At the r²SCAN level, CaVSi2O6 (C2/c) shows an E_f of -3.01 eV/atom.

At the r²SCAN+U level, LiMnO2 (I41/a) shows a largest local moment of 3.31 Bohr magnetons, a magnetisation μ_0M of 0.00 T and a magnetic energy difference ΔE = E_other − E_FM (lowest-energy other order) of -24 meV per magnetic atom. When LiMnO2 (Pmmn) is measured, the ordered moment is 3.69 μB (for Mn, at 11 K, by neutron diffraction, on a powder).